Calculated properties

When Au5Ag [Cmmm] (-0.5% uniaxial strain along [010]) is calculated with BEEF-vdW, the volume per atom is 18.6 Å3/atom.
When MgCd3Se4 [R3m] is calculated with PET-MAD-S 1.6 (machine-learned potential), the volume per atom is 28.2 Å3/atom.
We ran r2SCAN-L on Ta2N (ditantalum nitride) [P63/mmc] and found that its volume per atom is 13.5 Å3/atom.
We ran BEEF-vdW on MnNiTe4 [P2/m] and found that its volume per atom is 25.7 Å3/atom.
When YScAu2Ge2 [P3m1] is calculated with AM05, the volume per atom is 19.4 Å3/atom.
We ran PET-OMat-S (machine-learned potential) on CoNb2Ru [P4/mmm] and found that its volume per atom is 15.3 Å3/atom.
When CSiSn6 [P3m1] is calculated with DFT (r2SCAN), the volume per atom is 28.3 Å3/atom.
When CoMn2Sn [F-43m] (+1.2% uniaxial strain along [111]) is calculated with MACE-MPA-0 (machine-learned potential), the volume per atom is 13.9 Å3/atom.
When HfFe5 [F-43m] (at 5 GPa) is calculated with CHGNet 0.3.0 (machine-learned potential), the volume per atom is 12.6 Å3/atom.
We ran MACE-MPA-0 (machine-learned potential) on Ag2CuSiTe4 [I-42m] and found that its volume per atom is 29.8 Å3/atom.
When Rh3Ti [Pm-3m] is calculated with PET-MAD-S 1.6 (machine-learned potential), the volume per atom is 14.0 Å3/atom. When it is measured, the volume is 13.96 Å³/atom (diffraction).
We ran SCAN+rVV10 on AlHf2 [P63/mmc] and found that its volume per atom is 19.2 Å3/atom.
When Ga3LaNi [I-4m2] is calculated with rMS-RPBEl, the volume per atom is 18.6 Å3/atom.
When ordered In0.5Ga0.5Te [I4/mcm] (-1% uniaxial strain along [100]) is calculated with MACE-MPA-0 (machine-learned potential), the volume per atom is 31.3 Å3/atom.
When Be4Te3Se [Amm2] is calculated with DFT (PBEsol), the volume per atom is 21.7 Å3/atom.
We ran DFT (r2SCAN) on Be3S2Se2Zn [R3m] and found that its volume per atom is 17.1 Å3/atom.